Computed values

- Nb4 P3 Rh4 Sb1 [P-43m]: r²SCAN ρ_calc 7.936 g/cm^3, mean nearest-neighbor separation 2.521 angstrom, unit-cell edge length a 5.933 angstrom, mean distance between the phosphorus site and the 4 closest atoms 2.523 angstrom
- L12 NbRh3, +3% biaxial strain in the (110) plane: r²SCAN ρ_calc 11.05 g/cm^3, mean nearest-neighbor separation 2.690 angstrom, smallest first-neighbour distance of rhodium 2.690 angstrom, longest Rh bond length in the first coordination shell 2.816 angstrom, strain along the (110) plane normal -1.602 %
- Cd1 Cu1 Hg1 Mg1 O4 [Cm]: r²SCAN ρ_calc 7.215 g/cm^3, mean nearest-neighbor separation 2.023 angstrom, unit-cell edge length a 11.51 angstrom, lattice parameter b 3.628 angstrom, cell length c 5.581 angstrom, cell angle beta (conventional cell) 113.4 deg
- barium hexafluorotitanate [R-3m]: r²SCAN ρ_calc 4.342 g/cm^3, mean nearest-neighbor separation 1.985 angstrom, unit-cell edge length a 7.407 angstrom, cell length c 7.223 angstrom, mean distance between the titanium site and the 6 closest atoms 1.871 angstrom [measured: a = 7.368, c = 7.252 Å (single crystal, single-crystal X-ray diffraction)]
- Sc2TaNbO8 [C2]: r²SCAN ρ_calc 6.197 g/cm^3, mean nearest-neighbor separation 1.933 angstrom, unit-cell edge length a 6.800 angstrom, lattice parameter b 10.58 angstrom, cell length c 4.940 angstrom, cell angle beta (conventional cell) 132.1 deg
- Al1 Au2 Ba1 Ga1 [I-4m2]: r²SCAN ρ_calc 8.970 g/cm^3, mean nearest-neighbor separation 2.796 angstrom, unit-cell edge length a 4.509 angstrom, cell length c 11.44 angstrom, mean distance between the aluminum site and the 4 closest atoms 2.609 angstrom
- Mg1 Sc2 Se2 Te2 [P1]: r²SCAN ρ_calc 3.745 g/cm^3, mean nearest-neighbor separation 2.636 angstrom, unit-cell edge length a 6.095 angstrom, lattice parameter b 6.224 angstrom, cell length c 7.508 angstrom, mean distance between the scandium site and the 4 closest atoms 2.682 angstrom
- Br3 Cl1 I8 [P1]: rVV10 ρ_calc 4.591 g/cm^3, mean nearest-neighbor separation 2.778 angstrom, unit-cell edge length a 5.303 angstrom, lattice parameter b 6.927 angstrom, cell length c 12.99 angstrom, Br–neighbour distance averaged over the 2 closest atoms 2.786 angstrom
- Bi4 S3 Se1 Te2 [R3m]: r2SCAN+D3(BJ) ρ_calc 7.189 g/cm^3, mean nearest-neighbor separation 2.894 angstrom, unit-cell edge length a 4.162 angstrom, cell length c 58.49 angstrom, average distance from the Bi site to its first coordination shell 2.943 angstrom
- Hf1 Mo2 Nb1 [Pm]: r²SCAN ρ_calc 11.03 g/cm^3, mean nearest-neighbor separation 2.746 angstrom, unit-cell edge length a 2.936 angstrom, lattice parameter b 4.536 angstrom, cell length c 5.350 angstrom, cell angle beta (conventional cell) 101.7 deg
- PbZn3SSe3 [Cm]: HSE ρ_calc 5.559 g/cm^3, mean nearest-neighbor separation 2.467 angstrom, unit-cell edge length a 14.38 angstrom, lattice parameter b 4.035 angstrom, cell length c 7.241 angstrom, cell angle beta (conventional cell) 107.0 deg
- Al2 S3 Se1 Zn1 [Cm]: r²SCAN ρ_calc 3.245 g/cm^3, mean nearest-neighbor separation 2.298 angstrom, unit-cell edge length a 7.383 angstrom, lattice parameter b 7.468 angstrom, cell length c 6.553 angstrom, cell angle beta (conventional cell) 123.5 deg
- Cu4 S3 Tl1 [P4/mmm]: GGA-PBEsol ρ_calc 6.880 g/cm^3, mean nearest-neighbor separation 2.422 angstrom, unit-cell edge length a 3.795 angstrom, cell length c 9.298 angstrom, mean distance between the thallium site and the 20 closest atoms 3.550 angstrom [measured: a = 3.864 Å (4 K, neutron powder diffraction)]
- Zr2CuAl [Pmmm]: r²SCAN ρ_calc 6.259 g/cm^3, mean nearest-neighbor separation 2.832 angstrom, unit-cell edge length a 3.176 angstrom, lattice parameter b 3.977 angstrom, cell length c 5.733 angstrom, mean distance between the copper site and the 12 closest atoms 2.943 angstrom
- cobalt sulfarsenide [P2_13]: r²SCAN ρ_calc 6.412 g/cm^3, mean nearest-neighbor separation 2.287 angstrom, unit-cell edge length a 5.560 angstrom, mean distance between the cobalt site and the 6 closest atoms 2.317 angstrom [measured: density = 6.275 g/cm³ (cobaltite, NiSbS type, 298 K, X-ray diffraction), a = 5.57 Å (cobaltite)]
- selenium [C2/m]: rVV10 ρ_calc 4.548 g/cm^3, mean nearest-neighbor separation 2.317 angstrom, unit-cell edge length a 7.505 angstrom, lattice parameter b 3.903 angstrom, cell length c 4.888 angstrom, cell angle beta (conventional cell) 126.3 deg [measured: Se (grey, P3121): density = 4.8 g/cm³ (298 K)]